Calculated properties

crystal  space group  system  theory  remark  result  lab value
triclinic Hf$_2$TiPd$_2$Ni$_2$Sb$_4$  P1  Co incorporated on the Ni sublattice (Co$_\text{Ni}$) (site 1 of 2), 1 in every 6 substituted  DFT (r2SCAN)  -  substitution energy 0.45 eV  -
Ca2Pt3CuGa4  P-4m2  Sc substituting for Ca, 1 in 8  r2SCAN+SOC  -  density of states N(E) averaged over approximately E$_F$ ± 0.4 eV 0.465 states/eV per atom  -
CaAuSb  -  (10$\bar{1}$0) thin film, film thickness ~8 Å  hybrid DFT (HSE06)  -  calculated lowest direct band-gap energy E$_{dir}$ 0.643 eV  -
triclinic Hf$_3$Ta$_3$NbC$_7$  P1  neutral Nb antisite on the Hf site (Nb$_\text{Hf}$) (site 1 of 3), relative to the pure elements, supercell of 28 atoms  rMS-RPBEl  doubtful: it includes the strain energy of another functional's geometry  formation enthalpy 1.00 eV  -
TiTcPtAl  F-43m  neutral Ti-on-Pt antisite, 32-atom cell, from the pure elements  DFT (LDA)  doubtful: it includes the strain energy of another functional's geometry  formation enthalpy 1.88 eV  -
triclinic ordered Sn$_{0.3125}$Ge$_{0.375}$Si$_{0.3125}$  P1  neutral vacancy on the Ge sublattice (V$_\text{Ge}$) (site 2 of 6), relative to the pure elements, supercell of 32 atoms  PET-MAD-S 1.6 (machine-learned potential)  doubtful: a label or description may not fit the structure that was computed  formation enthalpy 1.64 eV  -
monoclinic MgMnF$_4$  C2/c  (001) face, thickness t = 3.6 Å  hybrid DFT (HSE06)  -  calculated band gap E$_g$ 5.56 eV  -
rhombohedral CsIBr$_2$  R$\bar{3}$m  (11$\bar{2}$0) face, thickness t = 16.1 Å  vdW-DF3-opt1  -  surface energy per unit area 0.18 J/m²  -
AgCd2AlO4  I-42m  (100) surface, 5.1 Å film  DFT (LDA)  doubtful: it includes the strain energy of another functional's geometry  surface energy per unit area 1.43 J/m²  -
tetragonal Hf$_2$Au$_2$In  P4$_2$/mnm  Pb incorporated on the In sublattice (Pb$_\text{In}$), 1 in every 8 substituted  BEEF-vdW  -  density of states N(E) averaged over approximately E$_F$ ± 0.4 eV 0.586 states/eV per atom  -
tetragonal Li$_4$OBr$_2$  I4/mmm  (100) face, thickness t = 9.7 Å  rMS-RPBEl  -  electron affinity (EA) 1.30 eV  -
monoclinic HfTa$_4$VC$_4$  P2/m  neutral interstitial C (C$_\text{i}$), 30-atom simulation cell  r2SCAN-L  -  density of states N(E) averaged over approximately E$_F$ ± 0.4 eV 0.396 states/eV per atom  -
tetragonal FeCo$_2$Pt$_3$Ni$_2$  P4mm  (110) face, thickness t = 7.6 Å  EAM (force field)  -  surface energy per unit area 2.37 J/m²  -
orthorhombic Mg$_2$CdY$_3$Au$_2$Ag  Amm2  -  MACE-MPA-0 (machine-learned potential)  -  shear modulus (VRH average) 24.06 GPa; Young's modulus (Voigt–Reuss–Hill average) 64.31 GPa; highest Γ-point phonon frequency of the simulation cell 230.7 cm^-1; enthalpy of mixing ΔH$_{mix}$ from the P$\bar{6}$2m end members Mg$_3$Y$_3$Au$_2$Ag and Cd$_3$Y$_3$Au$_2$Ag -8.391 meV/atom; Poisson's ratio (Voigt–Reuss–Hill average) 0.337; aggregate compressional wave velocity V$_P$ 3.644 km s⁻¹  -
rhombohedral In$_7$Te$_{10}$  R32  -  DFT (r2SCAN)  -  a-axis length 15.27 Å; lattice constant c 19.21 Å  a = 14.873, c = 18.91 Å (diffraction)
monoclinic CsRbNa$_2$Cd$_2$O$_4$  C2  -  DD-r2SCANH  -  calculated band gap E$_g$ 3.71 eV  -
monoclinic GeSi$_5$  P2  -  N12  -  calculated largest spacing between adjacent energy levels near the Fermi level 0.620 eV; calculated energy of the lowest unoccupied state relative to the highest occupied state 0.620 eV  -
K2Cd3SnP4  P1  neutral Ar interstitial, 30-atom cell, from the pure elements  r2SCAN+rVV10  -  formation enthalpy 2.51 eV  -
hexagonal Ag$_2$In  P$\bar{6}$2m  -  HISS  doubtful: the k-mesh, or the interpolation on it, may be too coarse  density of states N(E) averaged over approximately E$_F$ ± 0.4 eV 0.255 states/eV per atom  -
CdCo2F6  P-31m  (10-10) surface, 9.0 Å film  hybrid DFT (HSE06)  -  calculated band gap E$_g$ 3.92 eV  -
Sc$_6$Zr$_2$Ag  -  (10$\bar{1}$0) thin film, roughly 15 angstroms thick, using the ordered phase's crystallographic axes, outermost scandium atoms replaced by hafnium  hybrid DFT (HSE06)  -  calculated band gap E$_g$ 0.00 eV  -
LaAu2Ag2  I4/mmm  -  N12  -  ΔH$_f$ -0.36 eV atom⁻¹  -
rhombohedral Ba$_2$SrCr$_2$O$_8$  R3m  -  DFT (r2SCAN)  -  density of states N(E) averaged over approximately E$_F$ ± 0.4 eV 0.390 states/eV per atom; spin polarisation of the electronic states near the Fermi level 100 %; largest on-site spin moment 0.908 Bohr magnetons  -
La2NBi  P4/nmm  (100) surface, 4.8 Å film  BEEF-vdW  -  electron affinity (EA) 2.87 eV  -